formula & space group & case & method & remark & mean atomic volume [Å^3/atom] & measured \\
\hline
ZnSeO$_{4}$ (zinc selenate) & Cmcm & - & GGA-PBE & - & 12.9 & - \\
RuIr3Ni2Si3 & P3m1 & -3% uniaxial strain along [0001] & GGA-PBEsol & - & 13.9 & - \\
HfGe$_{3}$O$_{8}$ & Cmmm & - & GGA-PBEsol & - & 10.2 & - \\
NaMnF$_{4}$ & P2$_{1}$/c & +3% biaxial strain in the (001) plane & GGA-PBE & - & 14.1 & unstrained NaMnF4 (P21/c): volume = 12.78 Å³/atom (diffraction) \\
NaLaRu$_{2}$O$_{6}$ & P4/mmm & - & GGA-PBEsol & - & 11.7 & - \\
ordered Ta$_{0.2}$Nb$_{0.8}$N & C2/m & - & MACE-MPA-0 (machine-learned potential) & - & 11.1 & - \\
Sr$_{2}$AlBiO$_{6}$ & Fm$\bar{3}$m & at 3 GPa & r2SCAN meta-GGA & - & 12.3 & - \\
K2AgBiSb2 & P-4m2 & - & RPBE & - & 36.8 & - \\
rock-salt sodium bromide & Fm$\bar{3}$m & +1.5% biaxial strain in the (111) plane & GGA-PBE & - & 27.8 & unstrained NaBr (Fm-3m): volume = 26.65 Å³/atom (305 K, diffraction) \\
CdZn3O4 & Pm & +1.5% biaxial strain in the (001) plane & BLYP & - & 14.0 & - \\
KFeSe2 & C2/c & -3% biaxial strain in the (001) plane & GGA-PBE & not the ground state & 26.5 & - \\
Mn$_{3}$PtNi$_{8}$ & C2/m & - & GGA-PBEsol & - & 11.2 & - \\
Ga$_{2}$AlPAs$_{2}$ & P3m1 & +1% biaxial strain in the (0001) plane & GFN1-xTB (tight binding) & - & 23.1 & - \\
NbWSi$_{4}$ & C2/m & +2.25% biaxial strain in the (100) plane & PET-OMat-S (machine-learned potential) & - & 14.8 & - \\
Rb$_{2}$Na$_{2}$PCl & R$\bar{3}$m & - & GGA-PBE & - & 39.5 & - \\
ordered Ga$_{0.5}$Al$_{0.5}$P & Cm & +2.4% uniaxial strain along [010] & GGA-PBEsol & - & 20.6 & - \\